Computed values

crystal; symmetry; system; theory; remark; volume [Å³/atom]; experimental value
Pt4S3Se5; P3m1; +1% biaxial strain in the (0001) plane; rVV10; -; 20.8; -
AlSn3C3N; Pm; -; r²SCAN; -; 14.7; -
VGeO4; I-4; -; HISS; -; 18.6; -
AlTaO4; I41md; -; r2SCAN+D3(BJ); -; 10.2; AlTaO4 (C2/m): volume = 11.73 Å³/atom (diffraction)
MgAuSb; F-43m; -; PBEsol; -; 22.4; -
Cr3Si-type Nb3Rh; -; -; AM05; -; 16.8; volume = 16.73 Å³/atom (diffraction)
HfSn2GeO8; Cmm2; -; r²SCAN; -; 11.5; -
Pt5GaP; P4/mmm; -4.5% uniaxial strain along [110]; HSEsol; -; 14.3; -
CuAuSn8; C222; -; PBEsol; -; 24.1; -
InGaSe2I2; Cm; +1.5% biaxial strain in the (010) plane; r2SCAN+D3(BJ); -; 34.4; -
Sr4Zn; I4/m; -; PBEsol; -; 41.7; -
RbCuSe; P63/mmc; -; PBEsol; -; 25.4; -
RhAgTe4; P2/m; -; MS1; -; 26.1; -
FeRuPt2; P4/mmm; -; HSE06; doubtful; 14.2; -
otavite (CdCO3); R-3c; -; LDA; -; 10.9; volume = 11.39 Å³/atom (diffraction)
K3InP2; Ibam; -; r2SCAN+D4+SOC; -; 31.1; -
CsSbCl6; R-3; +1.2% biaxial strain in the (0001) plane; r2SCAN+D3(BJ)-ATM; -; 30.2; -
K4SeTe; R-3m; -; LDA; -; 38.0; -
LiAgGa2Te4; I-4; -; PET-OMAD-S (machine-learned potential); -; 29.6; -
Pb4CdS3Se2; I4mm; -; HSE06; -; 26.7; -
CdI2-type SnSe2; -; at 4 GPa; LDA; -; 22.4; SnSe2 (P-3m1) at ambient pressure: volume = 25.74 Å³/atom (diffraction)
BaMgOS; P63mc; -; PBEsol+U; -; 22.0; -
MgZnO2; C2/m; -1% uniaxial strain along [010]; MACE-MPA-0+D3(BJ) (machine-learned potential); -; 9.6; -
CsRbZn2P2; P-3m1; -; PBEsol; -; 26.3; -